Calculated properties

At the r²SCAN level, Zr2PdAl3 in R-3m shows a density of 5.904 g/cm³, a mean distance to the nearest neighbour of 2.753 Å, a lattice constant a of 5.345 Å, a lattice constant c of 12.61 Å and a mean distance from the Pd site to its 6 nearest neighbours of 2.608 Å.
At the r²SCAN level, tetragonal TiIrRuGe in I-4m2, #119 shows a density of 12.14 g/cm³, a mean distance to the nearest neighbour of 2.654 Å, a lattice constant a of 4.088 Å, a lattice constant c of 6.774 Å and a mean distance from the Ru site to its 12 nearest neighbours of 2.733 Å.
At the r²SCAN+D3(BJ) level, trigonal Ti2SSe2Te in P3m1, #156 shows a density of 5.091 g/cm³, a mean distance to the nearest neighbour of 2.536 Å, a lattice constant a of 3.550 Å, a lattice constant c of 12.35 Å and a mean distance from the Ti site to its 6 nearest neighbours of 2.569 Å.
According to r²SCAN, orthorhombic Hf3ZrPd8 in Immm, #71 has a density of 12.09 g/cm³, a mean distance to the nearest neighbour of 2.787 Å, a lattice constant a of 4.833 Å, a lattice constant b of 8.699 Å, a lattice constant c of 9.657 Å and a mean distance from Hf to its 10 nearest neighbours of 2.823 Å.
According to r²SCAN, rhombohedral Cd3ZnO4 in R3m, #160 has a density of 6.419 g/cm³, a mean distance to the nearest neighbour of 2.103 Å, a lattice constant a of 3.466 Å, a lattice constant c of 34.81 Å and a mean distance from the O site to its 4 nearest neighbours of 2.144 Å.
At the PBEsol level, HfTiC in Fmmm shows a density of 10.30 g/cm³, a mean distance to the nearest neighbour of 2.410 Å, a lattice constant a of 4.878 Å, a lattice constant b of 7.895 Å, a lattice constant c of 7.985 Å and a mean distance from the Ti site to its 4 nearest neighbours of 2.406 Å.
At the r²SCAN level, Ga5AlSb6 in R3 shows a density of 5.291 g/cm³, a mean distance to the nearest neighbour of 2.654 Å, a lattice constant a of 7.494 Å, a lattice constant c of 21.41 Å and a mean distance from the Ga site to its 4 nearest neighbours of 2.657 Å.
At the r²SCAN level, SrSiO3 in Pm-3m (+3% uniaxial strain along [110]) shows a density of 5.433 g/cm³, a mean distance to the nearest neighbour of 1.985 Å, a shortest distance from Sr to its first shell of neighbours of 2.592 Å, a longest distance from Sr to its first shell of neighbours of 2.667 Å and a mean transverse strain of -0.553 %. Experimentally, unstrained SrSiO3 (monoclinic, C2/c) has a density of 3.65 g/cm³.
According to r²SCAN, orthorhombic In5PAs3Sb in Imm2, #44 has a density of 5.413 g/cm³, a mean distance to the nearest neighbour of 2.649 Å, a lattice constant a of 4.364 Å, a lattice constant b of 4.365 Å, a lattice constant c of 30.65 Å and a mean distance from the In site to its 4 nearest neighbours of 2.668 Å.
According to PBEsol, CeIrPt in Imma has a density of 16.12 g/cm³, a mean distance to the nearest neighbour of 2.818 Å, a lattice constant a of 5.302 Å, a lattice constant b of 5.403 Å, a lattice constant c of 7.587 Å and a mean distance from the Ce site to its 16 nearest neighbours of 3.175 Å.
At the HSE06 level, monoclinic BaSrZnAsSb in Pm, #6 shows a density of 4.829 g/cm³, a mean distance to the nearest neighbour of 2.733 Å, a lattice constant a of 7.819 Å, a lattice constant b of 4.553 Å, a lattice constant c of 9.806 Å and a β of the conventional cell of 106.4 °.
At the rVV10 level, trigonal TiMo3S5Se3 in P3m1, #156 shows a density of 5.151 g/cm³, a mean distance to the nearest neighbour of 2.492 Å, a lattice constant a of 3.338 Å, a lattice constant c of 24.48 Å and a mean distance from the Mo site to its 6 nearest neighbours of 2.504 Å.
According to r²SCAN, monoclinic GaAl4BAs6 in Cm, #8 has a density of 4.153 g/cm³, a mean distance to the nearest neighbour of 2.331 Å, a lattice constant a of 20.37 Å, a lattice constant b of 3.893 Å, a lattice constant c of 6.436 Å and a β of the conventional cell of 90.08 °.
At the HSE06 level, rhombohedral Cd4BeS4Se in R3m, #160 shows a density of 4.633 g/cm³, a mean distance to the nearest neighbour of 2.421 Å, a lattice constant a of 4.049 Å, a lattice constant c of 50.43 Å and a mean distance from the Be site to its 4 nearest neighbours of 2.318 Å.
According to r²SCAN, tetragonal K2CdGeTe4 in I-4, #82 has a density of 4.204 g/cm³, a mean distance to the nearest neighbour of 2.881 Å, a lattice constant a of 8.175 Å, a lattice constant c of 9.145 Å and a mean distance from the Te site to its 2 nearest neighbours of 2.712 Å.
At the r²SCAN level, CrB-type YGe shows a density of 5.901 g/cm³, a mean distance to the nearest neighbour of 2.829 Å, a lattice constant a of 4.282 Å, a lattice constant b of 10.73 Å, a lattice constant c of 3.955 Å and a mean distance from the Y site to its 7 nearest neighbours of 3.041 Å. Experiment gives it a = 4.262, b = 10.694, c = 3.941 Å (powder, diffraction, on the paper's own axes).
At the r²SCAN level, rhombohedral ScIn3O6 in R3, #146 shows a density of 6.451 g/cm³, a mean distance to the nearest neighbour of 2.104 Å, a lattice constant a of 5.459 Å, a lattice constant c of 14.52 Å and a mean distance from the Sc site to its 6 nearest neighbours of 2.134 Å.
According to r²SCAN, cubic Rh7Ga in Fm-3m, #225 (ε_[001] = +0.8%, uniaxial) has a density of 11.93 g/cm³, a mean distance to the nearest neighbour of 2.679 Å, a shortest distance from Rh to its first shell of neighbours of 2.679 Å, a longest distance from Rh to its first shell of neighbours of 2.694 Å and a mean transverse strain of -0.263 %.
According to r²SCAN, tetragonal Ti2MoB2 in P4/mbm, #127 has a density of 6.184 g/cm³, a mean distance to the nearest neighbour of 2.168 Å, a lattice constant a of 6.021 Å, a lattice constant c of 3.160 Å and a mean distance from the Mo site to its 12 nearest neighbours of 2.628 Å.
According to HSE06, triclinic LiCuAl2SeTe3 in P1, #1 has a density of 4.510 g/cm³, a mean distance to the nearest neighbour of 2.519 Å, a lattice constant a of 6.039 Å, a lattice constant b of 6.099 Å, a lattice constant c of 7.217 Å and a mean distance from Cu to its 4 nearest neighbours of 2.593 Å.
At the r²SCAN level, TaB2 in Pmmn shows a density of 10.70 g/cm³, a mean distance to the nearest neighbour of 1.989 Å, a lattice constant a of 3.004 Å, a lattice constant b of 4.824 Å, a lattice constant c of 4.338 Å and a mean distance from the Ta site to its 8 nearest neighbours of 2.388 Å. In the lab, TaB2 (P6/mmm) shows a density of 12.5 g/cm³ (given as specific gravity).
At the r²SCAN level, trigonal In4Al2PBi5 in P3m1, #156 shows a density of 6.434 g/cm³, a mean distance to the nearest neighbour of 2.770 Å, a lattice constant a of 4.564 Å, a lattice constant c of 22.74 Å and a mean distance from the Bi site to its 4 nearest neighbours of 2.847 Å.
According to r²SCAN+D3(BJ), trigonal HfZr2S6 in P-31m, #162 has a density of 4.516 g/cm³, a mean distance to the nearest neighbour of 2.546 Å, a lattice constant a of 6.334 Å, a lattice constant c of 5.855 Å and a mean distance from the Zr site to its 6 nearest neighbours of 2.563 Å.
According to r²SCAN, monoclinic Al4Si3GeP4 in Cm, #8 has a density of 2.591 g/cm³, a mean distance to the nearest neighbour of 2.352 Å, a lattice constant a of 19.32 Å, a lattice constant b of 3.874 Å, a lattice constant c of 6.702 Å and a β of the conventional cell of 96.63 °.
According to r²SCAN, Mo3Pt in P2/m has a density of 12.92 g/cm³, a mean distance to the nearest neighbour of 2.668 Å, a lattice constant a of 2.676 Å, a lattice constant b of 4.205 Å, a lattice constant c of 5.575 Å and a β of the conventional cell of 98.40 °.
According to r²SCAN, tetragonal LaRuP in P4/nmm, #129 has a density of 6.685 g/cm³, a mean distance to the nearest neighbour of 2.601 Å, a lattice constant a of 4.015 Å, a lattice constant c of 8.349 Å and a mean distance from the La site to its 8 nearest neighbours of 3.137 Å.
At the r²SCAN level, rhombohedral Ga4Al3NSb6 in R3m, #160 shows a density of 4.963 g/cm³, a mean distance to the nearest neighbour of 2.505 Å, a lattice constant a of 4.211 Å, a lattice constant c of 72.21 Å and a mean distance from the Sb site to its 4 nearest neighbours of 2.626 Å.
According to r²SCAN, MoSi2-type AlAu2 has a density of 14.23 g/cm³, a mean distance to the nearest neighbour of 2.732 Å, a lattice constant a of 3.337 Å, a lattice constant c of 8.824 Å and a mean distance from the Al site to its 10 nearest neighbours of 2.793 Å.
According to r²SCAN, monoclinic Y2GaSi in Pm, #6 has a density of 5.016 g/cm³, a mean distance to the nearest neighbour of 2.777 Å, a mean distance from Ga to its 2 nearest neighbours of 2.546 Å and a mean distance from Si to its 2 nearest neighbours of 2.546 Å.
According to r²SCAN, NaGeAs in R3m has a density of 4.029 g/cm³, a mean distance to the nearest neighbour of 2.698 Å, a lattice constant a of 3.779 Å, a lattice constant c of 17.05 Å and a mean distance from the As site to its 3 nearest neighbours of 2.509 Å.
At the r²SCAN level, TiSnSe4 in P2221 shows a density of 4.373 g/cm³, a mean distance to the nearest neighbour of 2.450 Å, a lattice constant a of 5.906 Å, a lattice constant b of 10.54 Å, a lattice constant c of 5.886 Å and a mean distance from the Se site to its 2 nearest neighbours of 2.475 Å.
According to PBEsol, monoclinic Ca2ReNi2 in C2/m, #12 has a density of 6.908 g/cm³, a mean distance to the nearest neighbour of 2.632 Å, a lattice constant a of 6.429 Å, a lattice constant b of 9.104 Å, a lattice constant c of 4.057 Å and a β of the conventional cell of 129.0 °.